Simulation summary

LaBr2, freestanding sheet, biaxial in-plane strain ε = +2% by DFT (PBE) -> D(E) averaged from about 0.2 eV below to about 0.2 eV above EF 1.566 states/eV per atom, energy difference ΔE with respect to the unstrained lattice 4.615 meV per atom, mean normal membrane stress (tension positive) 0.703 N/m
Pb3SO6 (Cmcm) by rev-vdW-DF2 -> mean atomic volume 18.1 Å^3/atom; vs measured: Pb3SO6 (P21/m): volume 16.23 Å³/atom (diffraction)
Ru2PtPd2Ni3 (Pmm2, No. 25) by r2SCAN meta-GGA -> mean atomic volume 13.0 Å^3/atom
InGa3Se2S2 (P3m1), at 6 GPa by GW (G0W0@PBE) -> calculated energy band gap 1.47 eV
Ti2InC (P63/mmc, No. 194) by DFT (PBEsol) -> D(E) averaged from about 0.2 eV below to about 0.2 eV above EF 0.305 states/eV per atom
Li2Sc2SiGe3O12 (P1, No. 1) by rigid-ion Morse (force field) -> frequency of the lowest Γ-point optical mode (negative values denote imaginary frequencies) 95.89 cm⁻¹
Ag5SbS4 (Cmc21), +1% biaxial strain in the (010) plane by DFT (PBEsol) -> longest S bond length in the first coordination shell 2.886 Å, out-of-plane strain normal to (010) -1.194 %
Cd2SnGeO6 (R3, No. 146), at p = 8 GPa by DFT-LDA -> mean atomic volume 10.6 Å^3/atom
WMoO6 (P4/mmm), at 3 GPa by DFT (PBE) (remark: without LO-TO splitting) -> highest Γ-point phonon frequency 990 cm⁻¹
Fe2Pt2PdNi3 (Pmm2, No. 25), -4.5% [001] uniaxial strain, lateral dimensions fixed by PET-OMat-S (machine-learned potential) -> energy difference ΔE with respect to the unstrained lattice 13.92 meV per atom, stress along the uniaxial loading direction (positive for tension) -9.308 GPa
gamma-Nb5Si3, at p = 4 GPa by DFT (PBE) -> volume strain εV -2.040 %
Hf4Ir7Co (C2/m, No. 12) by r2SCAN meta-GGA (remark: doubtful: it includes the strain energy of another functional's geometry) -> formation energy per atom -0.67 eV per atom